According to MACE-MPA-0 (machine-learned potential), hexagonal AlInCd2O5 (P63/mmc, #194) has an elastic constant C44 of 23.14 GPa, a Poisson's ratio (Hill average) of 0.379, a longitudinal speed of sound in a polycrystal of 5.350 km/s, a transverse speed of sound in a polycrystal of 2.358 km/s and an elastic Debye temperature of 331.8 K. At the MACE-MPA-0 (machine-learned potential) level, trigonal HfTiCrN3 (P3m1, #156) shows an elastic constant C44 of 122.6 GPa, a Poisson's ratio (Hill average) of 0.296, a longitudinal speed of sound in a polycrystal of 6.640 km/s, a transverse speed of sound in a polycrystal of 3.573 km/s and an elastic Debye temperature of 555.4 K. At the SevenNet-0 (machine-learned potential) level, α-BiLi shows an elastic constant C44 of 8.00 GPa, a Poisson's ratio (Hill average) of 0.380, a longitudinal speed of sound in a polycrystal of 2.458 km/s, a transverse speed of sound in a polycrystal of 1.083 km/s and an elastic Debye temperature of 126.3 K. Measurements on it find a Debye temperature of 133 K (calorimetric, T^3 term of low-temperature heat capacity in 1 kOe). At the PET-OMat-S (machine-learned potential) level, Nb2ZrCN2 (I4/mmm) shows an elastic constant C44 of 113.9 GPa, a Poisson's ratio (Hill average) of 0.263, a longitudinal speed of sound in a polycrystal of 7.682 km/s, a transverse speed of sound in a polycrystal of 4.357 km/s and an elastic Debye temperature of 636.2 K. According to PET-MAD-S 1.6 (machine-learned potential), rhombohedral In5PNSb3 (R3m, #160) has an elastic constant C44 of 16.23 GPa. According to PET-OMat-S (machine-learned potential), PbSi2Ge3 (P3m1) has an elastic constant C44 of 27.68 GPa, a Poisson's ratio (Hill average) of 0.268, a longitudinal speed of sound in a polycrystal of 4.162 km/s, a transverse speed of sound in a polycrystal of 2.345 km/s and an elastic Debye temperature of 264.5 K. At the PET-MAD-S 1.6 (machine-learned potential) level, trigonal GaIn2PAs2 (P3m1, #156) shows an elastic constant C44 of 27.67 GPa, a Poisson's ratio (Hill average) of 0.284, a Vickers hardness (empirical estimate) of 4.619 GPa, a longitudinal speed of sound in a polycrystal of 4.422 km/s, a transverse speed of sound in a polycrystal of 2.430 km/s and an elastic Debye temperature of 273.4 K. At the MACE-MPA-0 (machine-learned potential) level, trigonal BiSnNiAu (P3m1, #156) shows an elastic constant C44 of 34.57 GPa, a Poisson's ratio (Hill average) of 0.346, a longitudinal speed of sound in a polycrystal of 3.294 km/s, a transverse speed of sound in a polycrystal of 1.597 km/s and an elastic Debye temperature of 191.2 K. According to PET-MAD-S 1.6 (machine-learned potential), BaMg2Pb (P4/mmm) has an elastic constant C44 of 24.85 GPa, a Poisson's ratio (Hill average) of 0.285, a longitudinal speed of sound in a polycrystal of 2.997 km/s, a transverse speed of sound in a polycrystal of 1.643 km/s and an elastic Debye temperature of 171.8 K. According to r2SCAN+rVV10, B2 TiRu (Pm-3m) has an elastic constant C44 of 96.86 GPa, a Poisson's ratio (Hill average) of 0.281, a longitudinal speed of sound in a polycrystal of 6.846 km/s, a transverse speed of sound in a polycrystal of 3.779 km/s and an elastic Debye temperature of 515.8 K. At the PBE level, tetragonal AuPS4 (I-4, #82) shows an elastic constant C44 of 17.68 GPa, a Poisson's ratio (Hill average) of 0.281, a longitudinal speed of sound in a polycrystal of 3.094 km/s, a transverse speed of sound in a polycrystal of 1.708 km/s and an elastic Debye temperature of 196.5 K. At the PET-OMat-S (machine-learned potential) level, hexagonal Co3Hf3Ge2Si (P-6, #174) shows an elastic constant C44 of 113.6 GPa, a Poisson's ratio (Hill average) of 0.299, a longitudinal speed of sound in a polycrystal of 5.008 km/s, a transverse speed of sound in a polycrystal of 2.680 km/s and an elastic Debye temperature of 361.6 K. At the PET-MAD-S 1.6+D3(BJ) (machine-learned potential) level, trigonal BiCuPCl (P3m1, #156) shows an elastic constant C44 of 8.34 GPa and a Poisson's ratio (Hill average) of 0.298. According to MACE-MPA-0 (machine-learned potential), rhombohedral Ni2CuTeO6 (R3, #146) has an elastic constant C44 of 26.21 GPa, a Poisson's ratio (Hill average) of 0.404, a longitudinal speed of sound in a polycrystal of 5.861 km/s, a transverse speed of sound in a polycrystal of 2.356 km/s and an elastic Debye temperature of 359.1 K. According to PBE+D3(BJ), trigonal Te (P3121) has an elastic constant C44 of 47.61 GPa, a Poisson's ratio (Hill average) of 0.231, a longitudinal speed of sound in a polycrystal of 3.223 km/s, a transverse speed of sound in a polycrystal of 1.906 km/s and an elastic Debye temperature of 197.9 K. Experimentally, it has a C44 of 30.94 GPa (single crystal), a Poisson's ratio of 0.33 (hexagonal), a longitudinal speed of sound of 2610 m/s, or 2.61 km/s, a transverse speed of sound of 1.41 km/s (polycrystal, 98% dense, ultrasonic pulse-echo) and a Debye temperature of 153 K (trigonal). According to PBEsol, trigonal Ga3AsSb2 (P3m1, #156) (remark: doubtful) has an elastic constant C44 of 26.75 GPa, a Poisson's ratio (Hill average) of 0.251, a Vickers hardness (empirical estimate) of 5.039 GPa, a longitudinal speed of sound in a polycrystal of 4.270 km/s, a transverse speed of sound in a polycrystal of 2.464 km/s and an elastic Debye temperature of 272.9 K.